| compound | symmetry | system | experimental value | method | remark | result |
|---|---|---|---|---|---|---|
| MgCd₂ZnTe₄ (magnesium cadmium zinc telluride) | I4̄ | neutral cadmium antisite on the zinc site, 32-atom host supercell | - | LDA | - | calculated widest band gap in the vicinity of the Fermi level 0.877 eV; calculated E_gap (HOMO-LUMO) 0.877 eV |
| Na3SbSe3 | P213 | - | - | r2SCAN | - | calculated widest band gap in the vicinity of the Fermi level 2.318 eV; calculated E_gap (HOMO-LUMO) 2.318 eV |
| AlBN₂ | P3m1 | ε_biaxial = -1.6%, strain plane (0001) | - | HSE06@PBE | - | calculated widest band gap in the vicinity of the Fermi level 5.313 eV; calculated E_gap (HOMO-LUMO) 5.313 eV |
| SiC | P6̄m2 | - | SiC (phase not stated): band gap 3.0 eV (indirect) | HSE06@PBE | - | calculated widest band gap in the vicinity of the Fermi level 2.454 eV; calculated E_gap (HOMO-LUMO) 2.454 eV |
| Ba₃Zr₂HfO₉ (barium zirconium hafnium oxide) | P3̄m1 | - | - | MS2 | - | calculated widest band gap in the vicinity of the Fermi level 3.522 eV; calculated E_gap (HOMO-LUMO) 3.522 eV |
| In₂GaAlO₆ (indium gallium aluminum oxide) | R3 | substitutional silicon on the aluminum site, 1 out of 4 | - | LDA | - | calculated widest band gap in the vicinity of the Fermi level 1.583 eV; calculated E_gap (HOMO-LUMO) 0.000 eV |
| TiSiO₄ | P6̄m2 | neutral silicon monovacancy, 36-atom host supercell | - | PBE | - | calculated widest band gap in the vicinity of the Fermi level 3.086 eV; calculated E_gap (HOMO-LUMO) 0.000 eV |
| ordered Sn₀.₂₅Ge₀.₇₅Se₂ | P4̄ | - | - | HSEsol | - | calculated widest band gap in the vicinity of the Fermi level 2.209 eV; calculated E_gap (HOMO-LUMO) 2.209 eV |
| CdZnSSe | P3m1 | neutral S interstitial, 36-atom cell | Cd0.5Zn0.5S0.5Se0.5 (wurtzite, P63mc): band gap 2.45 eV (film, 300 K, optical transmission) | PBE0 | - | calculated widest band gap in the vicinity of the Fermi level 2.572 eV; calculated E_gap (HOMO-LUMO) 2.572 eV |
| Pt₂TlS₃ (platinum thallium sulfide) | P3̄m1 | - | - | PBE | - | calculated widest band gap in the vicinity of the Fermi level 1.026 eV; calculated E_gap (HOMO-LUMO) 1.026 eV |
| LiCrS₂ (lithium chromium sulfide) | C2/m | substitutional titanium on the chromium site, 1 out of 8 | - | revPBE | doubtful: the moment doesn't fit the electron count, so bands are partly filled on this k-mesh | calculated widest band gap in the vicinity of the Fermi level 0.512 eV; calculated E_gap (HOMO-LUMO) 0.000 eV |
| Al₂GaP₂As | P3m1 | neutral aluminum monovacancy (next to 4 P), 24-atom host supercell | - | rSCAN | doubtful: the moment doesn't fit the electron count, so bands are partly filled on this k-mesh | calculated widest band gap in the vicinity of the Fermi level 1.317 eV; calculated E_gap (HOMO-LUMO) 0.000 eV |
| InGaSe2 | P3m1 | Zn substituting for Ga (site 1 of 2), 1 in 8 | - | r²SCAN0 | - | calculated widest band gap in the vicinity of the Fermi level 1.058 eV; calculated E_gap (HOMO-LUMO) 0.000 eV |
| ordered CdS₀.₂Te₀.₈ | Cm | substitutional aluminum on the cadmium site (site 4 of 5), 1 out of 15 | - | PBE | - | calculated widest band gap in the vicinity of the Fermi level 0.284 eV; calculated E_gap (HOMO-LUMO) 0.000 eV |
| GaAl5P4Sb2 | P1 | Ge substituting for Sb (next to 4 Al), 1 in 4 | - | TPSS | - | calculated widest band gap in the vicinity of the Fermi level 0.203 eV; calculated E_gap (HOMO-LUMO) 0.000 eV |
| ordered Si₀.₅Ge₂.₅N₄ | Pm | substitutional bismuth on the germanium site (site 5 of 5), 1 out of 10 | - | HSEsol | doubtful: the k-mesh, or the interpolation on it, may be too coarse | calculated widest band gap in the vicinity of the Fermi level 1.687 eV; net spin magnetisation per cell 0.000 μB; maximum spin magnetic moment on a single atom 0.000 μB |
| LuScSi₂O₇ | C2 | - | - | RPBE | - | calculated widest band gap in the vicinity of the Fermi level 4.728 eV; calculated E_gap (HOMO-LUMO) 4.728 eV |
| GaAl2Sb3 | Cm | - | - | mBJ | - | calculated widest band gap in the vicinity of the Fermi level 1.390 eV; calculated E_gap (HOMO-LUMO) 1.390 eV |
| Cd2SSe | P3m1 | - | - | rSCAN | - | calculated widest band gap in the vicinity of the Fermi level 1.213 eV; calculated E_gap (HOMO-LUMO) 1.213 eV |
| LaScBiAlO₆ | R3 | substitutional tin on the aluminum site, 1 out of 4 | - | PBE | - | calculated widest band gap in the vicinity of the Fermi level 2.415 eV; calculated E_gap (HOMO-LUMO) 0.000 eV |
| MgFe₂O₄ (magnesium iron oxide) | Imma | - | MgFe2O4 (spinel, Fd-3m): ordered moment 3.89 μB (for Fe, Fe3+ on tetrahedral A site, 14 mol% Mg on A sites, neutron diffraction) | HSE03 | - | calculated widest band gap in the vicinity of the Fermi level 2.509 eV; calculated E_gap (HOMO-LUMO) 2.509 eV; maximum spin magnetic moment on a single atom 4.209 μB |
| NaLiNb2O6 | R3 | Pb substituting for Li, 1 in 4 | - | PBE | - | calculated widest band gap in the vicinity of the Fermi level 1.998 eV; calculated E_gap (HOMO-LUMO) 0.000 eV |
| ordered Ge₀.₅Si₀.₅C | P4̄m2 | substitutional gallium on the germanium site, 1 out of 8 | - | PBEsol | - | calculated widest band gap in the vicinity of the Fermi level 1.328 eV; calculated E_gap (HOMO-LUMO) 0.000 eV |
| hexagonal ZnSe | - | - | band gap 2.8 eV (wurtzite) | PBEsol | - | calculated widest band gap in the vicinity of the Fermi level 1.281 eV; calculated E_gap (HOMO-LUMO) 1.281 eV |